Computed values

| crystal | space group | case | method | remark | result | expt. |
|---|---|---|---|---|---|---|
| KBaSrYTi4O12 | Pmm2 | - | DFT-HSE06 | - | theoretical least direct gap 3.90 eV; theoretical band gap with spin-orbit coupling 3.88 eV; density 4.75 g/cm³; energy above competing phases 34 meV/atom | - |
| Li3InGeSe5 | Pna2_1 | - | DFT-HSE06 | - | theoretical least direct gap 2.77 eV; theoretical band gap with spin-orbit coupling 2.67 eV | - |
| wolframite-type MgMoO4 | - | - | DFT-HSE06 | - | theoretical least direct gap 3.95 eV | MgMoO4 (C2/m): optical gap 4.97 eV (the energy at which the edge's Urbach tails converge, from 100 to 500 K, by optical absorption, on a single crystal) |
| Sc2Te2Se | C2/c | - | DFT-HSE06 | - | theoretical least direct gap 1.17 eV; theoretical band gap with spin-orbit coupling 0.92 eV | - |
| MgBeF4 | Ia-3d | - | DFT-HSE06 | - | theoretical least direct gap 9.70 eV | - |
| NaBaAl3N4 | P-1 | - | DFT-HSE06 | - | theoretical least direct gap 3.91 eV; theoretical band gap with spin-orbit coupling 3.87 eV; density 4.30 g/cm³; energy above competing phases 84 meV/atom | - |
| Ge2As2S6ClF | P-1 | - | HSE06+D3 | - | theoretical least direct gap 3.13 eV; theoretical band gap with spin-orbit coupling 2.88 eV; density 3.12 g/cm³; energy above competing phases 46 meV/atom | - |
| GdAlTiO5 | Pbam | - | r²SCAN+U | - | theoretical least direct gap 2.95 eV | - |
| rock-salt AlN | - | - | DFT-HSE06 | - | theoretical least direct gap 7.38 eV | AlN (F-43m): smallest direct gap 5.93 eV (film, spectroscopic ellipsometry) |
| Bi2Si2O7 | C2/m | - | DFT-HSE06 | - | theoretical least direct gap 3.54 eV | - |
| Rb3SrIO6 | R3 | - | DFT-HSE06 | - | theoretical least direct gap 3.75 eV | - |
| CaSn2GeO7 | Cmcm | - | HSEsol | - | theoretical least direct gap 3.60 eV; theoretical band gap with spin-orbit coupling 3.44 eV; density 6.32 g/cm³; energy above competing phases 41 meV/atom | - |
| Na8As2S | C2/m | - | DFT-HSE06 | - | theoretical least direct gap 0.92 eV | - |
| HoZnAsO | R-3m | - | DFT-HSE06 | 4f levels left out | theoretical least direct gap 1.37 eV; theoretical band gap with spin-orbit coupling 1.18 eV | - |
| alpha-Cs2MoO4 | Pnma | - | DFT-HSE06 | - | theoretical least direct gap 6.17 eV; theoretical band gap with spin-orbit coupling 6.17 eV | - |
| BaBeTe2 | I-42d | - | DFT-HSE06 | - | theoretical least direct gap 1.71 eV | - |
| Hf5W3O19 | P-1 | - | DFT-HSE06 | - | theoretical least direct gap 3.64 eV | - |
| sulvanite-type Cu3NbS4 | - | no spin | DFT-HSE06 | - | theoretical least direct gap 3.16 eV; density 3.97 g/cm³ | - |
| CsCuWS4 | I-4 | - | HSE06+D3 | - | theoretical least direct gap 2.95 eV; theoretical band gap with spin-orbit coupling 2.63 eV; density 4.80 g/cm³; energy above competing phases 34 meV/atom | - |
| LiCuZnTe2 | R3m | - | DFT-HSE06 | - | theoretical least direct gap 1.65 eV; theoretical band gap with spin-orbit coupling 1.42 eV; density 5.22 g/cm³; energy above competing phases 59 meV/atom | - |
| Cs3Mo2O8 | C2/c | - | r²SCAN+U | - | theoretical least direct gap 1.68 eV | - |
| RuBO3 | R-3c | - | DFT-HSE06 | - | theoretical least direct gap 2.33 eV | - |
| KYCd2S4 | R3m | - | DFT-HSE06 | - | theoretical least direct gap 2.97 eV; theoretical band gap with spin-orbit coupling 2.94 eV | - |
| Sr4Zn4Ge19 | I-43m | - | DFT-HSE06 | - | theoretical least direct gap 0.40 eV; theoretical band gap with spin-orbit coupling 0.34 eV | - |
| Ti3V2O9 | C2/c | - | DFT-HSE06 | - | theoretical least direct gap 2.35 eV; density 4.50 g/cm³; energy above competing phases 30 meV/atom | density 4.48 g/cm³ (schreyerite, calculated from X-ray cell) |
| KIn(O2)F2 | P4_2/mmc | - | DFT-r2SCAN | - | theoretical least direct gap 1.37 eV; theoretical band gap with spin-orbit coupling 0.96 eV | - |
| K2Ag8MnAl5F28 | P4/m | - | DFT-HSE06 | - | theoretical least direct gap 3.10 eV | - |
| YAl3C3 | R3m | - | DFT-HSE06 | - | theoretical least direct gap 1.62 eV; theoretical band gap with spin-orbit coupling 0.76 eV | - |
| BeCoAlO4 | P4_122 | - | DFT-HSE06 | - | theoretical least direct gap 4.61 eV | - |
| LiMgPO4 | R3 | - | DFT-HSE06 | - | theoretical least direct gap 7.06 eV; density 2.54 g/cm³; energy above competing phases 14 meV/atom | - |
| Bi2Ti4O11 | C2/m | - | DFT-HSE06 | - | theoretical least direct gap 3.99 eV; theoretical band gap with spin-orbit coupling 3.37 eV | Bi2Ti4O11 (monoclinic, C2/c): optical gap 3.24 eV (powder, UV-Vis diffuse reflectance) |
| NaCu2VO4 | C2/c | - | DFT-HSE06 | - | theoretical least direct gap 2.47 eV | - |